First-principles data

Within r2SCAN meta-GGA, AlBaGe (P6_3/mmc) is found to have a density of 4.62 g/cm³, an energy above competing phases of -26 meV/atom, a cohesive energy of 3.75 eV/atom and a states at Fermi level of 0.45 per eV per atom.

Within r2SCAN meta-GGA, GeInTe (P-3m1) (temperature: 600, doping: 20) is found to have a two-signed Seebeck coefficient at 600 K of 142 μV/K.

In experiments on K2O (Fm-3m), the volume is 22.22 Å³/atom (diffraction). Within r2SCAN+rVV10, K2O (P-3m1) is found to have a volume of 23.8 Å³/atom.

Within DFT (PBEsol), B2Co3Pa (P6/mmm) is found to have a magnetic moment of 0.00 μB/atom.

Within r2SCAN+rVV10, rubidium lead trifluoride (R3c) is found to have a change of the mean refractive index with pressure of 13.72 10⁻³ per GPa, a largest acousto-optic figure of merit for longitudinal sound of 10.1 10⁻¹⁵ s³/kg and a largest Brillouin figure n⁷p²/ρv of 151.6 10⁻⁹ m² s/kg.

Within an independent-particle absorption spectrum with spin-orbit coupling (r2SCAN, with HSE06's shift), HgIn2Se2 (P-6m2) (gap: HSE06, wavelength: 589, thickness: 500) is found to have a calculated height of the onset of absorption above the band gap with spin-orbit coupling of 0.13 eV, a refractive index at 589 nm with spin-orbit coupling of 3.12 and a birefringence at 589 nm with spin-orbit coupling of 0.306.

β-niobium monohydride was studied in r2SCAN meta-GGA, where its magnetic moment equals 0.00 μB/atom.

Within the Wannier-Mott model (on r2SCAN's masses and permittivity), defect chalcopyrite mercury gallium telluride (I-4) is found to have a radius of the exciton by the Wannier-Mott model of 68.1 Å and a binding energy of the exciton by the Wannier-Mott model of 0.011 eV.